First-principles data

formula & symmetry & system & experiment & functional & remark & result \\
\hline
epsilon-Fe$_{5}$Al$_{8}$ & - & molybdenum replacing aluminum (Mo$_\text{Al}$) (12-fold site), 1 out of 16 & - & LDA & doubtful & total spin moment per cell 13.32 μB \\
InGaZnO$_{4}$ & R3m & iridium replacing indium (Ir$_\text{In}$), 1 out of 7 & - & r²SCAN & - & substitution energy 3.17 eV \\
In$_{4}$Ga$_{11}$GeP$_{4}$As$_{12}$ & Imm2 & - & - & HSE06 & - & calculated maximum gap around the Fermi energy 0.348 eV; calculated E$_{gap}$ (HOMO-LUMO) 0.000 eV \\
Zr2Ag & I4/mmm & Au substituting for Ag, 1 in 9 & - & optB88-vdW & doubtful: it includes the strain energy of another functional's geometry & substitution energy -0.97 eV \\
Ru3CuAl4 & Pmmm & neutral Cu vacancy, 32-atom cell & - & r2SCAN+SOC & - & density of states N(E) averaged over approximately E$_{F}$ ± 0.4 eV 0.327 states/eV per atom \\
FeAs & - & (001) film, about 9 Å thick, with Sb for the outermost As & - & PBEsol & - & work function 4.82 eV \\
YScCu & I4mm & neutral scandium vacancy (V$_\text{Sc}$), cell size N$_{atoms}$ = 27 & - & N12 & - & density of states N(E) averaged over approximately E$_{F}$ ± 0.4 eV 1.194 states/eV per atom \\
MgIr$_{2}$In & Fm$\bar{3}$m & neutral indium vacancy (V$_\text{In}$), relative to the pure elements, supercell of 32 atoms & - & PET-OMat-S (machine-learned potential) & - & E$_{f}$ 4.03 eV \\
HgZn$_{4}$SeTe$_{4}$ & Cm & - & - & PET-MAD-S 1.6 (machine-learned potential) & - & formation enthalpy -0.55 eV per atom \\
Zn5SeTe4 & I-4m2 & - & - & PBEsol & - & Debye temperature from elastic wave velocities 232.1 K \\
Mg2AuSn & P4/mmm & (110) surface, 9.2 Å film & - & r2SCAN+rVV10 & - & work function 3.80 eV \\
Ba$_{3}$W$_{2}$O$_{9}$ & R$\bar{3}$c & - & a = 10.136, c = 13.968 Å (diffraction) & PBEsol & - & lattice parameter a 10.07 angstrom; c-axis lattice parameter 13.88 angstrom \\